Ca3CdO4 in Pmmm / LDA (VWN) (remark: doubtful) / hole mass (harmonic mean over directions): 1.064 m_e
Ta3NbAu in Cm / PBEsol / volume: 17.5 Å³/atom
dilithium peroxide (LiO) in P-62m / EV93 / calculated band gap: 2.28 eV; vs measured: LiO (P63/mmc): optical gap = 3.0 eV (powder, 295 K, UV/Vis diffuse reflectance)
HgZn2S3 in Imm2 / r2SCAN / calculated band gap: 1.39 eV